Calculated properties

HISS gives orthorhombic FeTaO₄ (iron tantalum oxide) (F222) a computed E_gap of 4.40 eV.
DFT-HSE06 predicts that Y2Se2Te (Immm) has a computed E_gap of 2.23 eV.
r²SCAN+SOC predicts that rhombohedral intermetallic LiCaRuGa₃ (R3m) (+0.75% biaxial strain in the (0001) plane) has a computed E_gap of 0.00 eV.
DFT-HSE06 gives rhombohedral Sn₃MgSSe₃ (R3m) a computed E_gap of 0.00 eV.
SCAN+rVV10 gives triclinic LiS₈ (lithium sulfide) (P1̄) (at 6 GPa) a computed E_gap of 0.00 eV.
MGGAC predicts that tetragonal YFe₂Si₂ (yttrium iron silicide) (I4/mmm) has a computed E_gap of 0.00 eV.
DFT (LDA) gives monoclinic ordered SrBr₀.₇₅Cl₁.₂₅ (Pm) (+5.4% shear strain between [100] and [010]) a computed E_gap of 4.54 eV.
SCAN0 predicts that hexagonal GaP (+3.6% biaxial strain in the (10-10) plane) has a computed E_gap of 2.50 eV. Experiment gives GaP (P63mc) a band gap of 2.19 eV (nanostructure, film, 10 K, photoluminescence excitation).
DFT-HSE06 gives BeAu2I3Br (Cm) a computed E_gap of 2.25 eV.
mBJ predicts that rhombohedral ordered Mg₀.₄Zn₀.₆Se₀.₆Te₀.₄ (R3m) has a computed E_gap of 2.04 eV.
DFT-HSE06 predicts that tetragonal intermetallic IrAgCu₆ (P4/mmm) has a computed E_gap of 0.00 eV.
DFT-r2SCAN predicts that orthorhombic K₂Li₂HfTe₄ (potassium lithium hafnium telluride) (C222) has a computed E_gap of 2.05 eV.
rVV10 predicts that hexagonal WS₂ (tungsten sulfide) (P6₃mc) (on the lattice of SnS2) has a computed E_gap of 0.00 eV. In experiments on unstrained WS2 (phase not stated), the band gap is 1.35 eV (298 K, bulk).
LAK gives B2 NiMn (Pm3̄m) (+3% uniaxial strain along [001]) a computed E_gap of 0.00 eV. When unstrained NiMn (L1_0, P4/mmm) is measured, the band gap is 0 eV (a metal, no gap).
DFT (LDA) predicts that MgSb4O8 (P-1) (on the lattice of MgBi4O8) has a computed E_gap of 1.44 eV.
DFT-HSE06 predicts that In3NO3 (R-3m) has a computed E_gap of 1.36 eV.